Simulation summary

Task: estimate the DFT (PBEsol) result for zinc-blende FeO (F-43m) (remark: not the ground state).
Answer: density of electronic states g(E) within roughly 0.2 eV on either side of the Fermi level 0.960 states/eV per atom, ⟨vF⟩ 1.772 10⁵ m/s, spin polarisation in the vicinity of the Fermi level -74.75 % and largest on-site spin moment 3.311 μ_B
When FeO (Fm-3m) is measured, the ordered moment is 4.03 μB (for Fe, for the composition Fe₀.₉₉O, at 8 K, by neutron diffraction, on a powder).

Q: What does DFT (PBE) give for PtSiCSn (No. 156) (at 3 GPa)?
A: The density of electronic states g(E) within roughly 0.2 eV on either side of the Fermi level is 0.368 states/eV per atom.

Task: estimate the DFT (r2SCAN) result for ZrTaSi2 (Pmmm).
Answer: density of electronic states g(E) within roughly 0.2 eV on either side of the Fermi level 0.459 states/eV per atom and ⟨vF⟩ 6.244 10⁵ m/s

Q: What does DFT (r2SCAN) give for intermetallic Co₂TiAl₄ (No. 8)?
A: The density of electronic states g(E) within roughly 0.2 eV on either side of the Fermi level is 0.553 states/eV per atom.